Task: estimate the HSEsol result for an orthorhombic dicalcium cuprate(100) slab in Immm (6.5 Å film).
Answer: calculated band-gap energy 0.00 eV
In experiments on bulk Ca2CuO3 (Immm), the band gap is 1.7 eV (electron spectroscopy).

Task: estimate the HSE06 result for the (101) surface of CrIr in P4/mmm (4.3 Å film).
Answer: calculated band-gap energy 0.00 eV

Q: What does HSE03 give for a sheet of TiMo4S8Se2 in Cm (2 layers)?
A: The calculated band-gap energy is 0.00 eV.

Task: estimate the HSE06 result for a monoclinic RhSbO4(010) slab in P2_1/c (4.6 Å film).
Answer: calculated band-gap energy 2.61 eV

Task: estimate the HSE06 result for rhombohedral MgSc4PdCu2 in R-3m.
Answer: calculated band-gap energy 0.00 eV

Task: estimate the N12-SX result for a tetragonal Cs2MgCl4(100) slab in I4/mmm (10.1 Å film).
Answer: calculated band-gap energy 5.27 eV

Task: estimate the r²SCAN+SOC result for tetragonal Rh5Cu in P4/mmm.
Answer: calculated band-gap energy 0.00 eV

Q: What does Hartree-Fock give for orthorhombic Ag3Zn6Ga2BO12 in I222?
A: The calculated band-gap energy is 10.25 eV.

Q: What does r²SCAN+SOC give for a monoclinic Ca8Mg2Rh(001) slab in C2/m (20.1 Å film)?
A: The calculated band-gap energy is 0.00 eV.

Task: estimate the evGW0@r²SCAN result for orthorhombic GaAlSe3 in Cmc2_1.
Answer: calculated band-gap energy 3.02 eV

Q: What does HISS give for a hexagonal Ba3Sr3Ca(0001) slab in P6_3/m (13.7 Å film)?
A: The calculated band-gap energy is 0.00 eV.

Task: estimate the HSE06+D3 result for monoclinic SnZnS2 in Cm (remark: doubtful: the k-points may have missed a band edge, or a crossing of bands).
Answer: calculated band-gap energy 2.37 eV

Q: What does r2SCAN give for monoclinic InGa2As2Sb in Cm?
A: The calculated band-gap energy is 0.27 eV.

Task: estimate the rMS-RPBEl result for a (100) thin film of LaIrAl3 (about 9 Å thick).
Answer: calculated band-gap energy 0.00 eV

Task: estimate the r²SCAN+SOC result for an orthorhombic NbWMo4(010) slab in Cmm2 (6.7 Å film).
Answer: calculated band-gap energy 0.00 eV

Q: What does HSE06 give for rhombohedral Co3PtAl4 in R3?
A: The calculated band-gap energy is 0.00 eV.

Q: What does HSEsol give for Y3NiCu2Al3 in P-62m?
A: The calculated band-gap energy is 0.00 eV.

Q: What does r2SCAN give for a rhombohedral copper aluminum diselenide(11-20) slab in R3m (11.9 Å film)?
A: The calculated band-gap energy is 0.79 eV.
When bulk CuAlSe2 (I-42d) is measured, the band gap is 2.7 eV.

Q: What does optPBE-vdW give for orthorhombic ordered Ba0.5Sr0.5O in Cmmm?
A: The calculated band-gap energy is 1.89 eV.

Q: What does HSE06 give for the (100) surface of Sc2CoAl4Ge2 in I4/mmm (8.0 Å film)?
A: The calculated band-gap energy is 0.00 eV.

Q: What does GW (G0W0 from PBE) give for the (010) surface of Y2Se3 in C2/c (6.0 Å film)?
A: The calculated band-gap energy is 3.85 eV.

Q: What does HSE12 give for a monoclinic Sr4RhAg2(110) slab in C2/m (8.8 Å film)?
A: The calculated band-gap energy is 0.00 eV.

Task: estimate the HSE06 result for a hexagonal YH2Cl(11-20) slab in P6/mmm (7.6 Å film).
Answer: calculated band-gap energy 2.94 eV

Task: estimate the HSE06 result for Ga4AlSb5 in I-4.
Answer: calculated band-gap energy 1.12 eV
When Al0.2Ga0.8Sb (alloy, F-43m) is measured, the band gap is 0.94 eV (300 K, cast ingot, p-type 8.6e17 to 2.8e18 cm-3, optical).

Task: estimate the M06-2X result for tetragonal CsCdAs in P4/nmm.
Answer: calculated band-gap energy 2.96 eV

Task: estimate the HISS result for a monoclinic CaIn3Bi2(110) slab in C2/c (11.2 Å film).
Answer: calculated band-gap energy 0.00 eV

Q: What does HISS give for LaPdSn2 in Cmcm?
A: The calculated band-gap energy is 0.00 eV.

Task: estimate the HSEsol result for tetragonal Ir2CoNi in I-4m2.
Answer: calculated band-gap energy 0.00 eV

Task: estimate the HSE12 result for an orthorhombic SrO3(100) slab in Aea2 (17.6 Å film).
Answer: calculated band-gap energy 4.81 eV

Q: What does PBEsol give for rhombohedral Cu3Al2 in R-3m?
A: The calculated band-gap energy is 0.00 eV.
As measured, Cu3Al2 (δ) has a band gap of 0 eV (metallic, no gap).

Task: estimate the PBEsol result for YSnSbO6 in P-31m.
Answer: calculated band-gap energy 1.99 eV

Q: What does HSE12s give for orthorhombic V3Ru5 in Pbam?
A: The calculated band-gap energy is 0.00 eV.